SnSi11 in Cm
functional: GGA-PBE
length of lattice vector a: 17.16 Å
lattice constant b: 3.929 Å
cell parameter along the c axis: 7.868 Å
mass per unit volume: 2.750 g cm⁻³
average nearest-neighbor distance ⟨d_NN⟩: 2.380 Å
angle between the a and c axes of the conventional cell: 103.3 deg

Hf5SiN8 in F-43m
functional: PET-OMAD-S (machine-learned potential)
average volume per atom: 12.2 Å^3/atom

MoRuSi in P-62m
functional: PET-OMat-S (machine-learned potential)
polycrystalline shear modulus in the Voigt-Reuss-Hill approximation: 103.3 GPa
VRH Young's modulus: 271.2 GPa
C11: 401.7 GPa
C12: 158.9 GPa
C13: 180.6 GPa
C33: 333.9 GPa

ScGaAlN3 in I4mm, cell parameters taken from ScInAlN3
functional: GGA-PBE
remark: doubtful
CBM effective mass: 0.32 mₑ

Zn2NBr in P3m1
functional: r2SCAN meta-GGA
calculated bandgap energy: 0.43 eV
measured: Zn2NBr (Pna21): band gap 3.28 eV

AgBiO2 in R-3m
functional: revPBE+D3(BJ)
remark: doubtful: so small a gap may close between the k-points
calculated bandgap energy: 0.05 eV

Ti3Ni5 in Im-3m
functional: EAM (force field)
polycrystalline shear modulus in the Voigt-Reuss-Hill approximation: 36.99 GPa
VRH Young's modulus: 101.2 GPa
C11: 135.4 GPa
C12: 123.4 GPa
C44: 96.34 GPa
Voigt-Reuss-Hill Poisson ratio ν_VRH: 0.368

LaCeH6 in R-3m, -3.6% (11-20) biaxial strain
functional: GGA-PBE
calculated bandgap energy: 0.00 eV

Hf3Ti2NbN6 in Amm2, +3.38% [001]/[010] shear strain
functional: PET-OMat-S (machine-learned potential)
E_strain: 5.839 meV/atom
shear stress τ: 5.188 GPa

GaTe, sheet, -2% biaxial strain in its plane
functional: DFT-LDA
hole effective mass m_h* harmonically averaged over directions: 0.179 mₑ

NbMoS2Se2 in P3m1
functional: r2SCAN meta-GGA
density of electronic states g(E) within roughly 0.2 eV on either side of the Fermi level: 0.452 states/eV per atom

niobium dioxide in I41/amd, -0.5% (001) biaxial strain
functional: r2SCAN meta-GGA
calculated bandgap energy: 0.00 eV
measured: unstrained NbO2 (I41/a): band gap 0.88 eV

NbMoS3Se in P3m1
functional: PBE+D3(BJ)
length of lattice vector a: 3.251 Å
cell parameter along the c axis: 12.15 Å
mass per unit volume: 5.438 g cm⁻³
average nearest-neighbor distance ⟨d_NN⟩: 2.453 Å

Zn3Sc2O6 in R3m
functional: r2SCAN meta-GGA
remark: doubtful: it includes the strain energy of another functional's geometry
E_form: -2.59 eV per atom

α-NaOH in Cmcm
functional: HSE06@PBE
calculated direct band gap: 4.537 eV

BaCoSO in Cmcm, +1.5% uniaxial strain along [010]
functional: GGA-PBEsol
d_max from S to its first coordination shell: 2.263 Å
average Poisson strain: -0.504 %

HfV in P-6m2
functional: DFT-LDA
density of electronic states g(E) within roughly 0.2 eV on either side of the Fermi level: 1.641 states/eV per atom
⟨v_F⟩: 2.099 10⁵ m/s
spin polarization near the Fermi level: 37.11 %
maximum spin magnetic moment on a single atom: 0.862 μB

Zr3TiPt4Si4 in Pm, -1% (001) biaxial strain
functional: GGA-PBEsol
calculated bandgap energy: 0.00 eV

Fe3SSe2 in P-3m1
functional: GGA-PBE
magnetic moment per atom: 0.94 μB/atom

GeSi2 in Cm
functional: GGA-PBE
remark: doubtful: it includes the strain energy of another functional's geometry
E_form: 0.02 eV per atom

La2CdSn in Amm2
functional: GGA-PBEsol
remark: doubtful: it includes the strain energy of another functional's geometry
E_form: -0.53 eV per atom

hafnium silicate in F-43m, biaxially strained by +2% in the (111) plane, cell otherwise fixed
functional: GGA-PBE
remark: without LO-TO splitting
top zone-centre optical mode: 994 cm^-1
measured: unstrained HfSiO4 (I41/amd): highest zone-centre phonon 1022 cm⁻¹ (powder, Raman spectroscopy)

WMoO6 in P4mm, -1.6% biaxial strain in the (001) plane
functional: GGA-PBEsol
length of lattice vector a: 5.219 Å
mass per unit volume: 5.679 g cm⁻³
average nearest-neighbor distance ⟨d_NN⟩: 1.802 Å
d_max from Mo to its first coordination shell: 1.870 Å
(001) out-of-plane strain: 1.771 %

Sn2S3Se in Cm
functional: GLLB-SC
calculated bandgap energy: 1.33 eV